Computed values

Mo6GaBi (space group Pm-3) | DFT (PBE) | D_calc: 10.79 g/cm3 | average nearest-neighbor distance: 2.543 Å | lattice parameter along the a axis: 5.085 Å | ⟨d⟩ from the Bi site to its 12 NNs: 2.865 Å
shandite-type Ni3Sn2S2 (space group #166) | DFT (PBEsol) | D_calc: 7.172 g/cm3 | average nearest-neighbor distance: 2.315 Å | lattice parameter along the a axis: 5.420 Å | c lattice constant: 13.04 Å | mean first-shell distance ⟨R⟩ for the Sn site: 2.717 Å [lab value: density 6.97 g/cm³ (rhombohedral, calculated from X-ray cell), a = 5.459, c = 13.169 Å (diffraction)]
ordered Ba0.5Sr0.5ZrO3 (space group #38) | DFT (PBEsol) | D_calc: 5.859 g/cm3 | average nearest-neighbor distance: 2.202 Å | lattice parameter along the a axis: 4.176 Å | unit-cell parameter b: 8.230 Å | c lattice constant: 8.303 Å | ⟨d⟩ from the Zr site to its 6 NNs: 2.092 Å
Sc2NiFeO6 (space group #146) | DFT (PBE) | D_calc: 4.648 g/cm3 | average nearest-neighbor distance: 1.977 Å | lattice parameter along the a axis: 5.176 Å | c lattice constant: 13.88 Å | ⟨d⟩ from the Ni site to its 6 NNs: 2.061 Å
Ge6TeS2Se3 (space group #8) | DFT (PBE) | D_calc: 4.626 g/cm3 | average nearest-neighbor distance: 2.568 Å | lattice parameter along the a axis: 17.79 Å | unit-cell parameter b: 3.816 Å | c lattice constant: 10.56 Å | interaxial angle β in the conventional cell: 120.0 deg
Hg5S3Se2 (space group R3m) | DFT (PBEsol) | D_calc: 7.763 g/cm3 | average nearest-neighbor distance: 2.571 Å | lattice parameter along the a axis: 4.233 Å | c lattice constant: 51.98 Å | ⟨d⟩ from the Hg site to its 4 NNs: 2.596 Å
collapsed tetragonal CaFe2As2 | DFT (PBEsol) | D_calc: 6.340 g/cm3 | average nearest-neighbor distance: 2.448 Å | lattice parameter along the a axis: 3.936 Å | c lattice constant: 10.20 Å | ⟨d⟩ from the Fe site to its 4 NNs: 2.282 Å [lab value: a = 3.889, c = 11.701 Å (powder X-ray diffraction)]
MoN (space group P63mc), started as wurtzite | DFT (PBEsol) | D_calc: 7.927 g/cm3 | average nearest-neighbor distance: 1.965 Å | lattice parameter along the a axis: 2.934 Å | c lattice constant: 6.178 Å | shortest distance between molybdenum and a neighbouring atom: 1.965 Å [lab value: MoN (hexagonal): density 9.18 g/cm³ (theoretical (full) density)]
CuGe2 (space group I4/mcm), started as I4/mcm | DFT (PBEsol) | D_calc: 7.360 g/cm3 | average nearest-neighbor distance: 2.602 Å | lattice parameter along the a axis: 6.070 Å | c lattice constant: 5.114 Å | shortest distance between copper and a neighbouring atom: 2.557 Å
VPt2Si3 (space group #26) | r2SCAN meta-GGA | D_calc: 10.17 g/cm3 | average nearest-neighbor distance: 2.430 Å | lattice parameter along the a axis: 3.474 Å | unit-cell parameter b: 9.094 Å | c lattice constant: 5.428 Å | ⟨d⟩ from the V site to its 10 NNs: 2.603 Å
RuCo2 (space group Fm-3m) | DFT (PBE) | D_calc: 8.564 g/cm3 | average nearest-neighbor distance: 2.398 Å | lattice parameter along the a axis: 5.538 Å | ⟨d⟩ from the Co site to its 4 NNs: 2.398 Å
NbP (space group #187) | DFT (PBE) | D_calc: 6.423 g/cm3 | average nearest-neighbor distance: 2.545 Å | lattice parameter along the a axis: 3.328 Å | c lattice constant: 3.338 Å | ⟨d⟩ from the P site to its 6 NNs: 2.545 Å [lab value: NbP (tetragonal, I41md): density 6.5 g/cm³ (298 K)]
B5AlN5P (space group #156) | DFT (PBEsol) | D_calc: 3.351 g/cm3 | average nearest-neighbor distance: 1.613 Å | lattice parameter along the a axis: 2.748 Å | c lattice constant: 13.79 Å | mean first-shell distance ⟨R⟩ for the B site: 1.640 Å
low-temperature phase MnBi (space group #194) | r2SCAN meta-GGA | D_calc: 8.999 g/cm3 | average nearest-neighbor distance: 2.911 Å | lattice parameter along the a axis: 4.296 Å | c lattice constant: 6.095 Å | ⟨d⟩ from the Bi site to its 6 NNs: 2.911 Å [lab value: density 9.013 g/cm³ (low-temperature phase (LTP), calculated from unit cell), a = 4.28, c = 6.11 Å (NiAs type)]
ordered Mg0.2Cd0.8O (space group #119) | DFT (PBEsol) | D_calc: 6.002 g/cm3 | average nearest-neighbor distance: 2.135 Å | lattice parameter along the a axis: 3.502 Å | c lattice constant: 24.99 Å | ⟨d⟩ from the Cd site to its 4 NNs: 2.193 Å
La2SnO4 (space group #139) | DFT (PBE) | D_calc: 6.334 g/cm3 | average nearest-neighbor distance: 2.153 Å | lattice parameter along the a axis: 4.342 Å | c lattice constant: 12.81 Å | ⟨d⟩ from the Sn site to its 6 NNs: 2.253 Å
4H-SiC, started as P63mc (form 2) | r2SCAN meta-GGA | D_calc: 3.225 g/cm3 | average nearest-neighbor distance: 1.884 Å | lattice parameter along the a axis: 3.077 Å | c lattice constant: 10.07 Å | shortest distance between silicon and a neighbouring atom: 1.883 Å [lab value: density 3.2 g/cm³ (4-layer polytype, ceramic, sintered, mixed 4H/6H, powder with 1.69 wt% O), a = 3.079, c = 10.073 Å (4H)]
YAlSe3 (space group R-3c) | DFT (PBEsol) | D_calc: 5.258 g/cm3 | average nearest-neighbor distance: 2.572 Å | lattice parameter along the a axis: 7.027 Å | c lattice constant: 15.63 Å | ⟨d⟩ from the Y site to its 3 NNs: 2.782 Å
wurtzite InN | r2SCAN meta-GGA | D_calc: 6.839 g/cm3 | average nearest-neighbor distance: 2.163 Å | lattice parameter along the a axis: 3.551 Å | c lattice constant: 5.728 Å | ⟨d⟩ from the N site to its 4 NNs: 2.166 Å [lab value: density 6810 kg/m³ (wurtzite, 300 K), a = 3.538, c = 5.703 Å (wurtzite)]
Ag3Cu3Al2 (space group #25) | DFT (PBE) | D_calc: 7.891 g/cm3 | average nearest-neighbor distance: 2.680 Å | lattice parameter along the a axis: 4.394 Å | unit-cell parameter b: 5.601 Å | c lattice constant: 4.858 Å | ⟨d⟩ from the Al site to its 12 NNs: 2.759 Å
Sn3ReS6Se2 (space group #156) | PBE+D3(BJ) | D_calc: 5.822 g/cm3 | average nearest-neighbor distance: 2.581 Å | lattice parameter along the a axis: 3.527 Å | c lattice constant: 23.63 Å | ⟨d⟩ from the Sn site to its 6 NNs: 2.622 Å
Pb2SnCd2S5 (space group #160) | DFT (PBEsol) | D_calc: 6.680 g/cm3 | average nearest-neighbor distance: 2.797 Å | lattice parameter along the a axis: 4.020 Å | c lattice constant: 48.92 Å | ⟨d⟩ from the Cd site to its 6 NNs: 2.737 Å
WZn3 (space group #221) | DFT (PBEsol) | D_calc: 11.42 g/cm3 | average nearest-neighbor distance: 2.693 Å | lattice parameter along the a axis: 3.809 Å | ⟨d⟩ from the W site to its 12 NNs: 2.693 Å
vacancy-ordered double perovskite Cs2TeCl6, +1% biaxial strain in the (001) plane | r2SCAN meta-GGA | D_calc: 3.369 g/cm3 | average nearest-neighbor distance: 2.821 Å | minimum first-shell distance around Cs: 3.742 Å | maximum first-shell Cs–neighbour separation r_max: 3.777 Å | strain perpendicular to the (001) plane: -0.905 % [lab value: unstrained Cs2TeCl6 (K2PtCl6 type, Fm-3m): density 3.501 g/cm³ (298 K, pycnometry in toluene)]
Fe3Pt2Ni7 (space group #47) | DFT (PBE) | D_calc: 11.13 g/cm3 | average nearest-neighbor distance: 2.539 Å | lattice parameter along the a axis: 3.642 Å | unit-cell parameter b: 3.648 Å | c lattice constant: 10.88 Å | ⟨d⟩ from the Pt site to its 12 NNs: 2.596 Å
ZnGeAs2 (space group R3m) | DFT (PBE) | D_calc: 5.032 g/cm3 | average nearest-neighbor distance: 2.459 Å | lattice parameter along the a axis: 4.078 Å | c lattice constant: 19.79 Å | shortest distance between zinc and a neighbouring atom: 2.419 Å [lab value: ZnGeAs2 (chalcopyrite, I-42d): density 5.32 g/cm³]
SrTiO3 (space group #99) | DFT (PBEsol) | D_calc: 5.138 g/cm3 | average nearest-neighbor distance: 2.085 Å | lattice parameter along the a axis: 3.898 Å | c lattice constant: 3.904 Å | shortest distance between titanium and a neighbouring atom: 1.900 Å [lab value: SrTiO3 (Pm-3m): density 5.1 g/cm³]
ordered GeS0.25Se0.75 (space group #25) | rev-vdW-DF2 | D_calc: 5.207 g/cm3 | average nearest-neighbor distance: 2.493 Å | lattice parameter along the a axis: 3.986 Å | unit-cell parameter b: 4.012 Å | c lattice constant: 11.16 Å | ⟨d⟩ from the Ge site to its 5 NNs: 2.761 Å
Fe3MnPtNi (space group #156) | DFT-LDA | D_calc: 11.61 g/cm3 | average nearest-neighbor distance: 2.390 Å | lattice parameter along the a axis: 3.977 Å | c lattice constant: 4.976 Å | ⟨d⟩ from the Mn site to its 11 NNs: 2.535 Å
Y2Si2O7 (space group #11) | DFT (PBEsol) | D_calc: 4.099 g/cm3 | average nearest-neighbor distance: 1.731 Å | lattice parameter along the a axis: 5.036 Å | unit-cell parameter b: 8.033 Å | c lattice constant: 7.331 Å | interaxial angle β in the conventional cell: 109.1 deg [lab value: a = 5.036, b = 8.065, c = 7.327 Å (single crystal, single-crystal X-ray diffraction, on the paper's own axes); Y2Si2O7 (phase not stated): density 4.06 g/cm³]
Ga2AlAs3 (space group #156) | DFT (PBEsol) | D_calc: 4.752 g/cm3 | average nearest-neighbor distance: 2.452 Å | lattice parameter along the a axis: 3.998 Å | c lattice constant: 19.75 Å | ⟨d⟩ from the As site to its 4 NNs: 2.455 Å
ordered SrZr0.5Ti0.5O3 (space group #87) | DFT (PBE) | D_calc: 5.161 g/cm3 | average nearest-neighbor distance: 2.125 Å | lattice parameter along the a axis: 5.688 Å | c lattice constant: 8.162 Å | ⟨d⟩ from the Zr site to its 6 NNs: 2.098 Å